Calculations on a (0001) slab of hexagonal close-packed lutetium (d_slab = 16.4 Å) with PBE+SOC yield a density of electronic states g(E) within roughly 0.2 eV on either side of the Fermi level of 2.093 states/eV per atom.
Experimentally, bulk GaInS3 (P61) has a band gap of 2.73 eV (imaging spectroscopic ellipsometry). With DFT-PBEsol, we obtain for a (11-20) slab of rhombohedral GaInS₃ (space group R3c) (d_slab = 6.4 Å) a computed band gap of 1.3 eV.